DFT results

Task: estimate the r2SCAN result for Na2Au3Pb in R-3m.
Answer: calculated density 10.41 g/cm^3, cohesive energy E_c 2.82 eV atom⁻¹ and D(E_F) 0.228 per eV per atom

Q: What does r2SCAN+rVV10 give for UOTe in P4/nmm?
A: The incompressibility is 87 GPa, the modulus of elasticity in shear is 55 GPa and the modulus of elasticity is 137 GPa.

Q: What does PBE give for GdScBi in I4/mmm?
A: The maximum on-site magnetic moment is 7.19 μB, the magnetic polarization J is 1.16 T, the modulus of the electron spin polarization P(E_F) is 27 % and the FM stabilisation energy against the most favourable competing order is 15 meV per magnetic atom.

In experiments on TlAgSe2 (phase not stated), the band gap is 0.7 eV.
Q: What does PBE0 give for chalcopyrite TlAgSe2?
A: The computed bandgap is 0.63 eV.

Q: What does r2SCAN+U give for CuMn2F6 in P2?
A: The E_f is -2.55 eV atom⁻¹.

Q: What does PBEsol give for KCo2Sb2 in I4/mmm?
A: The calculated density is 5.95 g/cm^3 and the D(E_F) is 0.50 per eV per atom.

Task: estimate the r2SCAN result for Ti4Mo2IrCu in P4/mmm.
Answer: net spin moment 0.00 μB/atom

Task: estimate the r2SCAN result for NaGaC in P4/nmm.
Answer: net spin moment 0.00 μB/atom

Task: estimate the r2SCAN+U result for Mn2O3(OH) in P2_1/m.
Answer: E_f -1.74 eV atom⁻¹

Experiment gives MoCoB (Pnma) a volume of 10.26 Å³/atom (diffraction).
Task: estimate the PBE result for MoCoB in Pnma.
Answer: volume per atom 10.2 A^3/atom

Task: estimate the r2SCAN result for Th4Ni4Si7 in Cmcm.
Answer: E_f -0.86 eV atom⁻¹

Task: estimate the r2SCAN result for ScMoFeB2 in Cmmm.
Answer: volume per atom 11.2 A^3/atom

Q: What does r2SCAN give for NaCuMnS2 in P3m1?
A: The spin polarisation of the current along its most favourable direction is 0.0 %, the largest altermagnetic band splitting is 0.00 eV and the average altermagnetic (AM) splitting of opposite-spin bands is 0.000 eV.

Task: estimate the r2SCAN result for Ta2Ni3 in Immm.
Answer: bulk elastic modulus 223 GPa

Task: estimate the PBE result for O3-NaTiO2.
Answer: volume per atom 10.8 A^3/atom

Q: What does PBE give for Al3O3(PO4) in R3m?
A: The E_f is -2.75 eV atom⁻¹.

Task: estimate the GW (G₀W₀@r2SCAN) result for SrCaPb in Pnma (start: r²SCAN).
Answer: computed bandgap 0.81 eV

Q: What does r2SCAN give for NpH3 in P6_3/mmc?
A: The volume per atom is 10.3 A^3/atom.

Task: estimate the r2SCAN+rVV10 result for RbCuCl3 in Pbcn.
Answer: maximum on-site magnetic moment 0.58 μB, magnetic polarization J 0.00 T and FM stabilisation energy against the most favourable competing order -5 meV per magnetic atom

Task: estimate the r2SCAN result for Li2Ge2O5 in Ccc2.
Answer: volume per atom 12.5 A^3/atom

Task: estimate the r2SCAN+rVV10 result for Ba2MnBi2 in Ibam.
Answer: calculated density 6.57 g/cm^3, formation energy ΔE_cp relative to the most competing phases -20 meV per atom and cohesive energy E_c 3.51 eV atom⁻¹

Task: estimate the r2SCAN result for LaLuS3 in Cmcm.
Answer: bulk elastic modulus 79 GPa

Task: estimate the r2SCAN result for Zr2Pt3Al in R-3m.
Answer: E_f -1.06 eV atom⁻¹

Task: estimate the r2SCAN+rVV10 result for Mn2CrCl7 in R-3m.
Answer: net spin moment 0.80 μB/atom

Q: What does r2SCAN give for Si2(CN2)N2 in P4_2/m?
A: The calculated density is 1.60 g/cm^3, the formation energy ΔE_cp relative to the most competing phases is 163 meV per atom and the cohesive energy E_c is 5.85 eV atom⁻¹.

Q: What does r2SCAN+rVV10 give for CsPSO6 in P1?
A: The calculated density is 3.06 g/cm^3, the formation energy ΔE_cp relative to the most competing phases is 60 meV per atom and the cohesive energy E_c is 4.64 eV atom⁻¹.

Task: estimate the HSE06 result for orthorhombic AgTaO3.
Answer: computed minimum direct band gap 3.29 eV

Q: What does DD-RSH-CAM with spin-orbit coupling give for Cu2ZnB2S5 in P1?
A: The computed bandgap is 3.23 eV.

Task: estimate the r2SCAN result for Na2LiSn in F-43m.
Answer: calculated density 2.95 g/cm^3, formation energy ΔE_cp relative to the most competing phases 63 meV per atom, cohesive energy E_c 1.98 eV atom⁻¹ and D(E_F) 0.54 per eV per atom

Task: estimate the r2SCAN result for ScNi2Al in Fm-3m.
Answer: modulus of elasticity in shear 67 GPa and modulus of elasticity 174 GPa

Q: What does r2SCAN+rVV10 give for Fe3O3Br2 in Immm?
A: The calculated density is 4.89 g/cm^3, the formation energy ΔE_cp relative to the most competing phases is 108 meV per atom, the cohesive energy E_c is 4.52 eV atom⁻¹ and the D(E_F) is 0.25 per eV per atom.

Experimentally, Rb2O (Fm-3m) has a volume of 25.52 Å³/atom (diffraction).
Task: estimate the r2SCAN+rVV10 result for Rb2O in P-3m1.
Answer: volume per atom 28.0 A^3/atom